Simulation summary

BaSrNb2O6 (P4/mmm), at 3 GPa by PET-MAD-S 1.6 (machine-learned potential) -> volume 13.3 Å3/atom
hexagonal CoRhAs (P-62m), at 6 GPa by MACE-MPA-0 (machine-learned potential) -> volume 13.5 Å3/atom [measured: CoRhAs (Pnma) at ambient pressure: volume 12.99 Å³/atom (diffraction)]
tetragonal LiCr2InF8 (I422), -1.2% biaxial strain in the (001) plane by DFT-PBE -> volume 12.0 Å3/atom
Sc3AlN4 (P4/mmm) by DFT-PBEsol -> volume 10.6 Å3/atom
orthorhombic RbScHf2O6 (Amm2), at 5 GPa by DFT-r2SCAN -> volume 13.4 Å3/atom
cubic mercury(I) oxide (Hg2O) (Pn-3m) by PBE+D3(BJ) -> volume 23.5 Å3/atom
monoclinic RuRh (C2), at 4 GPa by DFT-PBEsol -> volume 13.3 Å3/atom
monoclinic ZrTi2PdSi4 (Pm) by revPBE -> volume 16.3 Å3/atom